Calculated properties

r²SCAN+U predicts that Cu2Zn3NiV4O16 in No. 12 has a spin-spiral energy gain over the lowest collinear state of 1.2 meV per magnetic atom, a spin-spiral rotation angle per unit length of 226 ° per nm, a real-space periodicity of the spiral magnetic order of 16 Å and a departure from collinearity between the closest mutually rotated neighbouring moments in the spiral of 66 deg. DFT-r2SCAN gives Cu2Hf2O5 in Immm an atomic volume of 12.4 Å^3/atom. r²SCAN+U gives K2Cu3O4 in No. 12 a ρ of 4.86 g/cm^3. DFT-r2SCAN predicts that FeCo2Pd in No. 123 has an atomic volume of 12.3 Å^3/atom. DFT-r2SCAN predicts that Mo3CrRh11Pt in No. 25 has a largest atom-resolved magnetic moment of 2.86 μB, a volume magnetization μ_0M of 0.00 T, an absolute DOS spin polarization at E_F of 0.00 % and an energy advantage of parallel spin alignment over the best alternative arrangement of -16 meV per magnetic atom. r²SCAN+rVV10 gives the CsRbCu4F12 (010) surface in No. 31 a surface energy σ of 0.60 J/m^2. DFT-r2SCAN predicts that the NbNiSi (11-21) surface in No. 189 (spin-restricted) has a surface energy σ of 2.19 J/m^2. r²SCAN+rVV10 predicts that K3Mn5Al2O14 in No. 8 has a ρ of 3.58 g/cm^3, an energy relative to competing phases of 14 meV atom⁻¹ and an energy of cohesion of 5.19 eV per atom. r²SCAN+rVV10 gives Li3CuTe2 in No. 115 an atomic volume of 21.1 Å^3/atom. r²SCAN+U predicts that lithium chromium oxide in No. 166 has a formation energy of -2.37 eV per atom. As measured, MnFeCoSi (F-43m) has a saturation moment per atom of 1.025 μB (5 K, SQUID magnetometry). DFT-r2SCAN predicts that MnFeCoSi in No. 216 has a magnetic moment per atom of 1.00 μB/atom. r²SCAN+rVV10 predicts that GaNbTe3 in No. 5 (remark: the magnetic order is undecided) has a magnetic moment per atom of 0.00 μB/atom. DFT-r2SCAN gives CuIrO2 in No. 2 a ρ of 10.85 g/cm^3, an energy relative to competing phases of 106 meV atom⁻¹, an energy of cohesion of 4.81 eV per atom and an electronic DOS g(E_F) of 0.48 per eV per atom. DFT-r2SCAN predicts that MgFe5As6 in No. 11 has a formation energy of -0.08 eV per atom. DFT-r2SCAN predicts that Tl4TiO4 in I-4 has a ρ of 8.87 g/cm^3, an energy relative to competing phases of 29 meV atom⁻¹ and an energy of cohesion of 4.29 eV per atom. DFT-r2SCAN gives Mn8Ge in No. 139 a ρ of 6.60 g/cm^3, an energy relative to competing phases of 31 meV atom⁻¹, an energy of cohesion of 3.34 eV per atom and an electronic DOS g(E_F) of 0.56 per eV per atom. DFT-r2SCAN gives ErFe3N4 in No. 31 (remark: 4f moments left out) a largest atom-resolved magnetic moment of 3.12 μB, a volume magnetization μ_0M of 0.00 T and an absolute DOS spin polarization at E_F of 0.00 %. DFT-r2SCAN predicts that La2CoN3 in Immm has a ρ of 7.10 g/cm^3, an energy relative to competing phases of -30 meV atom⁻¹, an energy of cohesion of 5.56 eV per atom and an electronic DOS g(E_F) of 0.25 per eV per atom. r²SCAN+U gives MnFeF5 in No. 51 a ρ of 3.67 g/cm^3 and an energy relative to competing phases of 30 meV atom⁻¹. DFT-r2SCAN predicts that Cr6Ga2GeCN2 in No. 166 has an atomic volume of 12.0 Å^3/atom. r²SCAN+U+rVV10 gives NiNbF8 in No. 18 a computed minimum direct band gap of 0.93 eV. r²SCAN+rVV10 predicts that MgCdGe2As2P2 in C2 has an atomic volume of 23.3 Å^3/atom. DFT-r2SCAN gives TiTa3C in No. 11 a ρ of 13.27 g/cm^3, an energy of cohesion of 7.62 eV per atom and an electronic DOS g(E_F) of 0.762 per eV per atom. In experiments on AlPO4 (phase not stated), the optical gap is 8.1 eV. DFT-HSE06 predicts that berlinite (AlPO4) in P3221 has a computed energy band gap of 7.81 eV.